cubic AsS in Fm-3m | DFT-LDA | atomic volume 18 Å^3/atom; vs experiment: AsS (P21/c): volume 24.92 Å³/atom (296 K, diffraction)
cubic YP in Fm-3m, same cell size and shape as YAs | DFT (PBE) | density of electronic states g(E) within roughly 0.2 eV on either side of the Fermi level 0.095 states/eV per atom | Hill-averaged shear modulus G<sub>H</sub> 49.91 GPa | E<sub>VRH</sub> 117.8 GPa | single-crystal elastic constant C11 137.2 GPa | single-crystal elastic constant C12 23.43 GPa | single-crystal elastic constant C44 45.73 GPa
trigonal BAlAs<sub>2</sub> in P3m1 | PET-OMat-S (machine-learned potential) | atomic volume 19 Å^3/atom
tetragonal TiO<sub>2</sub> in P4<sub>2</sub>/nmc | DFT (PBE) (remark: doubtful) | direction-averaged hole mass m<sub>h</sub> (harmonic mean) 1.167 m0; vs experiment: TiO2 (anatase, I41/amd): hole mass 0.8 m_e (298 K)